DFT results

Q: What does rSCAN give for Cu2InGaSe4 (copper indium gallium selenide) (No. 82) (remark: doubtful: the gap is so narrow that the bands may be crossed or inverted)?
A: The calculated E_g is 0.13 eV.

Q: What does MACE-MPA-0 (machine-learned potential) give for Mg4Se3S (No. 221)?
A: The volume per atom is 20.1 Å³ per atom.

Q: What does PBEsol give for LuInGa2O6 (P-3m1) (-3% biaxial strain in the (0001) plane)?
A: The lowest zone-center optical phonon frequency (negative if imaginary) is 75.08 cm⁻¹.

Task: estimate the MACE-MPA-0 (machine-learned potential) result for Bi2O2Te (bismuth oxytelluride) (No. 139).
Answer: bulk modulus 87 GPa

Task: estimate the MACE-MPA-0 (machine-learned potential) result for intermetallic Ni3Zn2Ga (No. 123).
Answer: ΔH_f -0.30 eV/atom

Q: What does PBE+D3(BJ) give for simple cubic antimony (optimized from Pm-3m input geometry)?
A: The volume per atom is 28.5 Å³ per atom.
When Sb (Pm-3m) is measured, the volume is 31.55 Å³/atom (diffraction).

Task: estimate the LAK result for InAlO3 (indium aluminum oxide) (No. 194) (under biaxial strain of +1.5% in the (0001) plane).
Answer: harmonic mean of the directional hole effective masses 1.471 mₑ, E_strain 4.258 meV/atom and average in-plane stress (σ_xx + σ_yy)/2 (tensile > 0) 4.530 GPa

Q: What does PBE+D3(BJ) give for AsPN2Cl4 (No. 8)?
A: The minimum distance from As to its nearest neighbors is 1.744 Å and the d_max from As to its first coordination shell is 1.753 Å.

Task: estimate the rev-vdW-DF2 result for InGa3B2N6 (No. 156).
Answer: calculated E_g 0.00 eV

Q: What does PBE give for Li2BiNbO6 (lithium bismuth niobium oxide) (No. 38)?
A: The lattice constant a is 5.889 Å, the b lattice parameter is 6.776 Å, the unit cell dimension c is 7.706 Å, the mass per unit volume is 4.447 g/cm^3, the ⟨d_NN⟩ is 1.942 Å and the minimum distance from Nb to its nearest neighbors is 1.786 Å.

Q: What does HSE06@PBE give for an isolated sheet of AgNbCl6 (silver niobium chloride) (lattice parameters set to NaNbCl6 values)?
A: The E_vac − E_VBM is 7.88 eV.

Q: What does PBEsol give for Ba2ZrSnO6 (barium zirconium tin oxide) (No. 123)?
A: The lattice constant a is 5.857 Å, the unit cell dimension c is 4.172 Å, the mass per unit volume is 6.735 g/cm^3, the ⟨d_NN⟩ is 2.242 Å, the minimum distance from Zr to its nearest neighbors is 2.079 Å and the d_max from Zr to its first coordination shell is 2.086 Å.